DFT-PBEsol run on CdSnP2 (cadmium tin phosphide) in R3m, (11-20) surface, 8.3-Å-thick slab finished: γ_surf = 0.5 J m⁻²
DFT-r2SCAN run on CaBr2 (calcium bromide), two-dimensional (2D) nanosheet finished: CBM depth below vacuum = 2.4 eV
DFT-PBEsol run on ordered Hf0.5Zr0.5(11-20) surface in P-6m2, 9.6-Å-thick slab (remark: doubtful) finished: density of electronic states g(E) within roughly 0.2 eV on either side of the Fermi level = 0.924 states/eV per atom
revTPSS run on ZrO2 in P42/nmc, (100) surface, 3.6 Å film finished: ionisation energy = 6.1 eV
PBE+rVV10L run on WSeTe in P-3m1, sheet, 4 layers finished: calculated E_gap = 0.4 eV
DFT-HSE06 run on ordered Sc0.75Al0.25N(11-20) surface in R-3m, 6.2-Å-thick slab finished: calculated E_gap = 2.3 eV
r²SCAN+D3(BJ) run on orpiment (arsenic trisulfide) in P21/c, two-dimensional (2D) nanosheet, thickness 1 layer finished: ionisation energy = 6.1 eV
DFT-PBEsol run on Ge3Mo2Si5W2 in Pm, neutral vacant Ge site (next to 2 Ge, 1 Mo, 3 Si and 4 W), supercell size: 24 atoms finished: density of electronic states g(E) within roughly 0.4 eV on either side of the Fermi level = 0.392 states/eV per atom
DFT-PBEsol run on HfNbSSeTe2, Cl incorporated on the Se sublattice in a sheet, 1/6 substitution finished: length of lattice vector a = 7.125 Å, lattice parameter b = 12.52 Å, separation of the outermost nuclei along the surface normal = 3.920 Å, ⟨dNN⟩ (dopant site, 3-fold coordination) = 2.696 Å, change in the in-plane area per atom = -0.486 %
DFT-r2SCAN run on AsB2Sb in R3m finished: length of lattice vector a = 3.560 Å, cell parameter along the c axis = 34.88 Å
DFT-PBE run on Al2As3In3P2 in Cm, neutral In-on-P antisite defect (next to 1 Al and 3 In), supercell size: 30 atoms (remark: doubtful: the moment doesn't fit the electron count, so bands are partly filled on this k-mesh) finished: total spin magnetic moment of the cell = 1.098 μ_B, highest spin moment of any atom = 0.159 μ_B
DFT-PBEsol run on CsI3 (cesium triiodide) in Pnma, (0 0 1) surface, 10.1-Å-thick slab finished: calculated E_gap = 1.9 eV [expt.: bulk CsI3 (Pnma): band gap 1.79 eV (single crystal)]
DFT-PBE run on diaspore (AlHO2) in Pnma, (1 1 0) surface, 4.1-Å-thick slab finished: ionisation energy = 6.6 eV
PET-OMat-S (machine-learned potential) run on Heusler Co2FeSi, neutral vacant Co site, 32-atom supercell, referenced to the pure elements finished: E_f = 0.9 eV
DFT-PBEsol run on CdMgO3Zn(11-20) surface in P3m1, 7.7-Å-thick slab finished: CBM depth below vacuum = 4.3 eV
DFT-r2SCAN run on C2NbV(11-20) surface in P-6m2, 4.4-Å-thick slab (remark: doubtful) finished: density of electronic states g(E) within roughly 0.2 eV on either side of the Fermi level = 0.613 states/eV per atom
WC run on CuSe2 (copper diselenide) in Pa-3, S incorporated on the Se sublattice, x_S = 12.5% finished: density of electronic states g(E) within roughly 0.4 eV on either side of the Fermi level = 0.561 states/eV per atom
PET-OMat-S (machine-learned potential) run on Ir2Si2Zn in P-3m1, neutral vacant Si site, 30-atom supercell, referenced to the pure elements finished: E_f = 1.9 eV
DFT-PBEsol run on cassiterite (tin dioxide), (1 0 0) surface, 4.8-Å-thick slab (remark: doubtful: it includes the strain energy of another functional's geometry) finished: γ_surf = 1.3 J m⁻²
DFT (LDA) run on rock-salt nickel oxide (remark: not the ground state) finished: density of electronic states g(E) within roughly 0.4 eV on either side of the Fermi level = 0.915 states/eV per atom
DFT-r2SCAN run on Ca2ZrTiO6 in C2/m finished: volume = 12 Å³ per atom
DFT-r2SCAN run on C15 HfZn2 in Fd-3m, Ta incorporated on the Hf sublattice, x_Ta = 6.25% finished: density of electronic states g(E) within roughly 0.4 eV on either side of the Fermi level = 0.856 states/eV per atom
DFT-PBE run on Cu2Zn(1 0 0) surface in C2/m, 11.8-Å-thick slab finished: calculated E_gap = 0.0 eV
DFT-HSE06 run on BeCdHgSe3(11-20) surface in P3m1, 8.1-Å-thick slab finished: calculated lowest direct band-gap energy E_dir = 2.200 eV
SevenNet-0+D3(BJ) (machine-learned potential) run on Ba3In2O6 in I4/mmm, (101) surface, 8.2 Å film finished: γ_surf = 0.8 J m⁻²
DFT-PBE run on GeO8SiSn2 in Imm2 finished: mixing energy relative to SnGeO4 and SnSiO4 in the I41md structure = 2.824 meV/atom
DFT-PBE run on PbSiO4 in Pmn21, (100) surface, 4.5 Å film finished: work function φ = 7.1 eV
DFT-PBEsol run on ordered In0.75Al0.25N(11-20) surface in P3m1, 3.4-Å-thick slab finished: ionisation energy = 5.6 eV
MS2 run on wurtzite aluminum antimonide (remark: doubtful: it includes the strain energy of another functional's geometry) finished: formation energy from the elements = -0.2 eV atom⁻¹ [expt.: AlSb (zincblende, F-43m): formation enthalpy -50.2 kJ/mol (300 K)]
PW91 run on Pb2CdS2Se in P-3m1, (10-10) surface, 14.2 Å film finished: CBM depth below vacuum = 4.0 eV
DFT-PBE run on WN (tungsten mononitride) in P63mc, (10-10) surface, 7.6-Å-thick slab finished: work function φ = 4.4 eV [expt.: WN (phase not stated): work function 5 eV (capacitor top electrode material)]
r²SCAN+rVV10 run on 3R-niobium disulfide in R3m (remark: doubtful) finished: density of electronic states g(E) within roughly 0.4 eV on either side of the Fermi level = 0.661 states/eV per atom